In2CdGeAs4 (space group I-4)
functional: DFT (r2SCAN)
volume: 26.9 Å³ per atom

Zr6O (space group P-31c)
functional: DFT (r2SCAN)
volume: 20.4 Å³ per atom

Au5Mn2 (space group C2/m)
functional: DFT (r2SCAN)
volume: 16.9 Å³ per atom
expt.: volume 16.67 Å³/atom (diffraction)

Ta2Ti3C4 (space group C2/m)
functional: DFT (r2SCAN)
volume: 11.6 Å³ per atom

Si2BP (space group Pca2_1)
functional: DFT (r2SCAN)
volume: 15.3 Å³ per atom

PbSb4Te7 (space group P-3m1)
functional: optB86b-vdW
volume: 32.8 Å³ per atom

Mg2NbN3 (space group C2/c)
functional: MS2
volume: 12.2 Å³ per atom

Sn3CdBa (space group I4mm)
functional: DFT (r2SCAN)
volume: 31.0 Å³ per atom

BaMg2Ga2N4 (space group Cm)
functional: r²SCAN+rVV10
volume: 13.3 Å³ per atom

Cu2ZnSiSe4 (space group Pmn21)
functional: DFT (r2SCAN)
volume: 21.1 Å³ per atom

VS2H (space group P2_1/m)
functional: DFT (r2SCAN)
volume: 17.2 Å³ per atom

GeS2 (space group P4_2/nmc)
functional: HSE06+D3
volume: 21.4 Å³ per atom
expt.: GeS2 (I-42d): volume 22.88 Å³/atom (diffraction)

Mg4Ga8Sn4AsN15 (space group Cm)
functional: r²SCANh
volume: 13.1 Å³ per atom

AlNiV (space group Cmcm)
functional: DFT (r2SCAN)
volume: 12.5 Å³ per atom

Ca8Mo15O28(AsO4) (space group C2)
functional: r²SCAN+U
volume: 13.7 Å³ per atom

Zn4V2O9 (space group P21)
functional: hybrid DFT (HSE06)
volume: 12.2 Å³ per atom
expt.: volume 12.17 Å³/atom (diffraction)